DFT results

GLLB-SC predicts that InGaO3 in R32 has a calculated band gap Eg of 3.19 eV. When InGaO3 (β-Ga2O3 type, C2/m) is measured, the band gap is 3.3 eV (approximate).
PBE+D3(BJ) predicts that trigonal ordered W0.5Mo0.5S1.5Se0.5 in P3m1, No. 156 (-4.5% [0001] uniaxial strain) has a calculated band gap Eg of 0.45 eV.
DFT-HSE06 gives monoclinic ordered Rb0.5K0.5H2N in Pm, No. 6 (under uniaxial strain of +1.5% in the [100] direction, other dimensions fixed) a calculated band gap Eg of 3.65 eV.
HSE06@PBE predicts that cubic boron nitride (BN) in F-43m, No. 216 has a calculated band gap Eg of 5.85 eV. As measured, it has a band gap of 6.4 eV (zincblende, 300 K).
GW (G0W0 from PBEsol) predicts that cubic strontium titanate (with the lattice vectors of BaTiO3) has a calculated band gap Eg of 3.19 eV. As measured, unstrained SrTiO3 (Pm-3m) has a band gap of 3.2 eV (bulk).
HSE06@PBE predicts that SiO2 in P6222 (+2% biaxial strain in the (10-10) plane, other dimensions held) has a calculated band gap Eg of 7.32 eV. As measured, unstrained SiO2 (α-quartz, P3121) has a band gap of 8.9 eV.
PBE0 gives tetragonal ordered InSb0.5P0.5 in P-4m2, No. 115 (with the lattice vectors of In2AsP) a calculated band gap Eg of 1.32 eV.
GW (G0W0 from PBE) gives tetragonal ordered Ba0.5Ca0.5HfO3 in P4/mmm, No. 123 a calculated band gap Eg of 5.26 eV.
HSE03 predicts that hexagonal K5NaSe3 in P-62m, No. 189 has a calculated band gap Eg of 1.76 eV.
rev-vdW-DF2 gives rhombohedral Sc2Bi2S3 in R-3m, No. 166 (with the lattice vectors of Sc2Bi2Se3) a calculated band gap Eg of 0.00 eV.
DFT (LDA) gives monoclinic TaW3S8 in Cm, No. 8 (biaxial ε∥ = +2%, (100) plane) a calculated band gap Eg of 0.00 eV.
PBEsol+D3 gives trigonal InGa2Al3N6 in P3m1, No. 156 (biaxial ε∥ = -1.6%, (11-20) plane) a calculated band gap Eg of 1.19 eV.
WC gives monoclinic vanadyl phosphate (VPO5) in C2/m, No. 12 (shear strain of +4.5% between the [010] and [100] directions) a calculated band gap Eg of 1.77 eV.
HSE03 gives an isolated sheet of Mg2SnBr6 a calculated band gap Eg of 3.52 eV.
PBEsol+D3(BJ) gives rhombohedral antimony triiodide in R-3, No. 148 (pressurized to 8 GPa) a calculated band gap Eg of 1.55 eV. In the lab, SbI3 (R-3) at ambient pressure shows a band gap of 2.1 eV (single crystal, 295 K, optical absorption).
rSCAN predicts that trigonal YGa4BN6 in P3m1, No. 156 has a calculated band gap Eg of 1.96 eV.
B3PW91 gives tetragonal ordered AlP0.5As0.5 in P-4m2, No. 115 (with the lattice vectors of Ga2PAs) a calculated band gap Eg of 2.55 eV.
HSE06@PBE predicts that orthorhombic NaLaZr2O6 in Imm2, No. 44 has a calculated band gap Eg of 5.60 eV.
DFT-PBEsol predicts that an isolated sheet of tin diselenide (SnSe2) has a calculated band gap Eg of 0.72 eV.
DFT (LDA) gives orthorhombic Ag3Cu3Sn2 in Pmm2, No. 25 (biaxial ε∥ = -0.5%, (001) plane) a calculated band gap Eg of 0.00 eV.
DFT-PBE predicts that rutile titanium dioxide in P4_2/mnm, No. 136 (-1% [100] uniaxial strain) has a calculated band gap Eg of 1.86 eV. Experiment gives unstrained TiO2 (rutile, P42/mnm) a band gap of 3.1 eV (nominal reported gap).
DFT-PBE predicts that orthorhombic CsTiOSe in Pmm2, No. 25 has a calculated band gap Eg of 0.00 eV.
r2SCAN+rVV10 gives Bi2TiInO6 in Amm2 a calculated band gap Eg of 0.00 eV.
DFT-PBEsol predicts that tetragonal MnCoNiAl in P4mm, No. 99 has a calculated band gap Eg of 0.00 eV.